Calculated properties

r²SCAN+D3(BJ) run on Hf₃Se₅S (No. 157), two-dimensional crystal, 2 layers thick finished: E_vac − E_VBM = 6.00 eV
SevenNet-l3i5 (machine-learned potential) run on LiMg2Ag (Fm-3m), (110) surface, 11.8 Å film finished: surface formation energy = 0.53 J m-2
PBE+rVV10L run on Pb₃SeTe₂(110) slab (No. 139), film 9.5 angstroms in thickness finished: E_vac − E_VBM = 4.43 eV
DFT (PBEsol) run on Ti₅Al₂C₃ MAX phase, neutral point defect v_C (site 1 of 2), periodic cell with 40 atoms finished: average outward displacement of the defect's nearest neighbors = 0.062 Å, largest displacement of a host atom = 0.064 Å
r2SCAN meta-GGA run on tetragonal HfH₂ finished: cell length a = 3.468 Å, cell parameter along the c axis = 4.297 Å; vs experiment: a = 3.461, c = 4.395 Å (diffraction)
DFT (PBEsol) run on HfZr₂CN₂ (No. 156), neutral point defect v_N (next to 6 Zr), periodic cell with 24 atoms finished: mean density of states in a window of roughly ±0.4 eV centred on EF = 0.288 states/eV per atom
DFT (PBE) run on Fe₂CoNi(100) slab (No. 119), film 7.0 angstroms in thickness finished: mean density of states in a window of roughly ±0.2 eV centred on EF = 1.055 states/eV per atom, spin polarization ratio near the Fermi energy = -67.24 %, maximum site-projected spin moment = 2.953 μB
revPBE+D3(BJ) run on Ga₃Te₂Se (No. 12) finished: calculated VBM–CBM gap = 0.83 eV; vs experiment: Ga3Te2Se (alloy, C2/m): band gap = 1.78 eV (nanostructure, room-temperature photoluminescence)
PBE0@PBE run on diamond cubic Si (Fd-3m) finished: calculated VBM–CBM gap = 1.71 eV; vs experiment: band gap = 1.12 eV (cubic, 298 K)
DFT (PBEsol) run on LiNbO₃(001) slab (No. 15), film 19.6 angstroms in thickness finished: E_vac − E_VBM = 6.27 eV
MACE-MPA-0 (machine-learned potential) run on Ta₃TiZn₂Si₂ (No. 42) (remark: doubtful: the cell and its end members may not have kept one structure) finished: energy relative to the composition-weighted average of Ti₂ZnSi and Ta₂ZnSi in their Pmmm forms = -11.12 meV atom⁻¹
MACE-MPA-0 (machine-learned potential) run on InGaAlAs₃ (No. 44) finished: bulk modulus = 62 GPa